PBE0@PBE predicts that the Cd2 S1 Te2 Zn1 (010) surface (Imm2) (8.6 Å film) has an ionisation energy of 5.93 eV.
PET-OMat-S (machine-learned potential) predicts that the Co1 Ge1 Ni1 Si1 (010) surface (Pmc21) (11.6 Å film) has a surface energy σ of 1.88 J/m².
PET-OMAD-S (machine-learned potential) predicts that the ordered Sc0.5In0.5N (11-20) surface (P3m1) (3.5 Å film) has a surface energy σ of 1.39 J/m².
DFT-LDA gives a neutral selenium monovacancy (site 4 of 4) in a sheet of Ge1 Sb2 Se4 (28-atom cell, from the pure elements) (remark: doubtful: it includes the strain energy of another functional's geometry) a formation energy E_f of 1.31 eV.
DFT (PBEsol) gives a neutral Ir vacancy in K4IrO4 (I4/m) (36-atom cell) an average nearest-neighbor outward relaxation at the defect site of 0.722 angstrom and a maximum displacement of a host atom from its unrelaxed position of 0.723 angstrom.
DFT (PBE) gives Sc3AlGaN5 (Imm2) an average distance from Ga to its 6 nearest neighbors of 2.167 angstrom.
r2SCAN meta-GGA predicts that the fcc aluminum (110) surface (5.7 Å film) has an E_vac − EF of 4.19 eV. Experiment gives it a work function of 4.28 eV (fcc, (110) face).
RPBE predicts that a neutral silicon-on-cobalt antisite defect in Co1 Ir1 Si2 (P21) (32-atom cell) has a calculated energy separation between the highest filled and lowest empty states of 0.000 eV.
DFT-LDA gives a neutral selenium monovacancy (site 1 of 2) in niobium diselenide (NbSe2) (P63/mmc) (36-atom cell) a mean density of states in a window of roughly ±0.4 eV centred on EF of 0.601 states/eV per atom.
HSE06@PBE gives ordered Ga1.5Al0.5O3 (Cm) a calculated maximum bandgap in the neighbourhood of the Fermi energy of 4.497 eV and a calculated energy separation between the highest filled and lowest empty states of 4.497 eV. Measurements on Ga1.5Al0.5O3 (alloy, monoclinic beta, C2/m) find a band gap of 5.15 eV (film, XPS energy loss onset).
DFT-LDA predicts that a sheet of 1T-platinum diselenide (P-3m1) (2 layers) has a cleavage energy Ecl of 0.43 J/m².
WC gives the rock-salt zirconium nitride (001) surface (Fm-3m) (9.1 Å film) (remark: doubtful: it includes the strain energy of another functional's geometry) a surface energy σ of 1.66 J/m².